Computed values

K4CO4 (space group C2/c, monoclinic) by DFT (r2SCAN) -> average volume per atom 15.6 Å^3/atom
Zr2Ir (space group I4/mmm, tetragonal) by DFT (PBE) -> average volume per atom 19.4 Å^3/atom
Co2NiAl3 (space group Cmcm) by DFT (r2SCAN) -> average volume per atom 11.6 Å^3/atom
GdRuSi (space group P4/nmm) by DFT (r2SCAN) -> average volume per atom 19.6 Å^3/atom; vs measured: volume 19.11 Å³/atom (diffraction)
Tb2Cu2In (space group P4/mbm, tetragonal) by DFT (r2SCAN) -> average volume per atom 21.1 Å^3/atom
La2Pd8B (space group Amm2, orthorhombic) by DFT (r2SCAN) -> average volume per atom 17.8 Å^3/atom
lithium aluminum disulfide (space group P3m1, trigonal) by r2SCAN+rVV10 -> average volume per atom 19.5 Å^3/atom
fcc protactinium by DFT (PBE) -> average volume per atom 25.3 Å^3/atom; vs measured: Pa (I4/mmm): volume 24.94 Å³/atom (diffraction)
KPtBr3 (space group P21/c, monoclinic) by r2SCAN+rVV10 -> average volume per atom 30.4 Å^3/atom
BaY2MgO5 (space group Immm, orthorhombic) by DFT (r2SCAN) -> average volume per atom 13.8 Å^3/atom
Rb2ZrO3 (space group Cmce) by DFT (r2SCAN) -> average volume per atom 22.1 Å^3/atom
PbGeS3 (space group P21/c, monoclinic) by r2SCAN+rVV10 -> average volume per atom 24.9 Å^3/atom
indium tellurate (space group P321, trigonal) by HSE06+D3 -> average volume per atom 12.1 Å^3/atom
Cs2SiSe3 (space group C2/m) by DFT (r2SCAN) -> average volume per atom 37.8 Å^3/atom
BaCaSe2 (space group R-3m) by r2SCAN+rVV10 -> average volume per atom 30.7 Å^3/atom
Tl2CuInCl6 (space group R3, rhombohedral) by r2SCAN+rVV10 -> average volume per atom 25.5 Å^3/atom